compound & space group & case & method & remark & result & measured \\
\hline
CdHgTe$_{2}$ & P3m1 & ε$_{biax}$ = +1% in the (0001) plane & GGA-PBEsol & - & volume 35 Å³ per atom & - \\
Ca$_{2}$Mg$_{4}$AsBi$_{3}$ & Cm & - & MACE-MPA-0 (machine-learned potential) & - & shear modulus (Hill average) 22.01 GPa; Young's modulus (Hill average) 55.24 GPa & - \\
La$_{2}$PtO$_{4}$ & I4/mmm & P = 2 GPa & revPBE & - & theoretical band gap 0.0 eV & - \\
Hg$_{2}$SSe & P3m1 & +2% axial strain in the [0001] direction & PBE0 & - & theoretical smallest direct gap 0.517 eV & - \\
CsCl-type RuSi & Pm-3m & -1.5% biaxial strain in the (110) plane & GGA-PBEsol & - & lowest optical phonon at the zone centre (negative if imaginary) 217.9 cm⁻¹ & - \\
Sn3Ge3Si4 & Imm2 & - & LDA & - & shear modulus (Hill average) 44.16 GPa; Young's modulus (Hill average) 109.3 GPa; Poisson's ratio (Hill average) 0.238; Vickers hardness (empirical estimate) 6.668 GPa; longitudinal speed of sound in a polycrystal 5.184 km/s; transverse speed of sound in a polycrystal 3.039 km/s & - \\
PtCuAl$_{2}$ & P-3m1 & - & GGA-PBEsol & - & density 8.156 g/cm³; mean distance to the nearest neighbour 2.535 Å; lattice constant a 3.799 Å; lattice constant c 5.092 Å; mean distance from the Pt site to its 8 nearest neighbours 2.537 Å & - \\
KNa$_{3}$Ga$_{6}$ & I4mm & ε$_{biax}$ = +1.5% in the (001) plane & LDA & - & volume 23 Å³ per atom & - \\
TaNb$_{3}$VN$_{5}$ & R3m & P = 8 GPa & WC & - & density of states within about 0.2 eV of the Fermi level 0.530 states/eV per atom & - \\
Li2TaNbO6 & C2 & - & LDA & doubtful: it includes the strain energy of another functional's geometry & formation energy -2.9 eV per atom & - \\
LiSr$_{2}$Ge$_{3}$ & Pnnm & - & GGA-PBE & - & density of states within about 0.4 eV of the Fermi level 0.239 states/eV per atom & - \\
Ag$_{4}$VO$_{4}$ & I-4 & - & GGA-PBEsol & - & lattice constant a 7.789 Å; lattice constant c 4.240 Å; density 7.055 g/cm³; mean distance to the nearest neighbour 1.953 Å & - \\
CrMnCuGa & P4mm & at 12 GPa & r²SCAN & - & density of states within about 0.4 eV of the Fermi level 0.379 states/eV per atom; largest spin moment on one atom 3.463 μB & - \\
MgLiP & Pnma & - & revPBE & - & hole mass (harmonic mean over directions) 0.339 m_e & - \\
alpha-Si$_{3}$N$_{4}$ & - & ε$_{biax}$ = +1% in the (0001) plane & GGA-PBEsol & - & lattice constant a 7.851 Å; lattice constant c 5.603 Å; density 3.115 g/cm³; mean distance to the nearest neighbour 1.738 Å; shortest distance from Si to its first shell of neighbours 1.731 Å; longest distance from Si to its first shell of neighbours 1.758 Å & unstrained Si3N4 (α, P31c): a = 7.758, c = 5.623 Å (single crystal), density 3.18 g/cm³ (ceramic, sintered) \\
AsVO$_{4}$ & Cmcm & - & r2SCAN+rVV10 & - & net magnetic moment 0.3 μB per atom & - \\
Sn$_{3}$Si$_{5}$C$_{4}$ & P3m1 & - & GGA-PBEsol & - & formation energy 0.5 eV per atom & - \\
Pb2AlNbO6 & P4/mmm & - & GGA-PBE & doubtful & mean electron effective mass 0.42 electron masses & - \\
MoCo & R-3m & - & r²SCAN & not the ground state & density of states within about 0.2 eV of the Fermi level 0.814 states/eV per atom; mean Fermi velocity 5.155 10⁵ m/s; spin polarisation near the Fermi level -2.25 %; largest spin moment on one atom 1.738 μB & - \\
SnO2 & - & sheet & GGA-PBEsol & - & electron affinity 5.6 eV & - \\
La$_{2}$CdS$_{4}$ & Fd-3m & P = 1.5 GPa & LDA & - & volume 27 Å³ per atom & - \\
rhombohedral Al$_{4}$C$_{3}$ & R-3m & ε$_{biax}$ = -3% in the (0001) plane & r²SCAN & - & volume 11 Å³ per atom & unstrained Al4C3 (R-3m): volume 11.42 Å³/atom (diffraction) \\
zinc blende GaN & - & ε$_{biax}$ = +3% in the (001) plane & r²SCAN & - & energy relative to the unstrained cell 16.23 meV/atom; mean in-plane stress, positive in tension 7.382 GPa & - \\
AuSb2 & Fm-3m & - & PET-OMat-S (machine-learned potential) & - & elastic constant C11 77.68 GPa; elastic constant C12 66.63 GPa; elastic constant C44 -1.49 GPa & - \\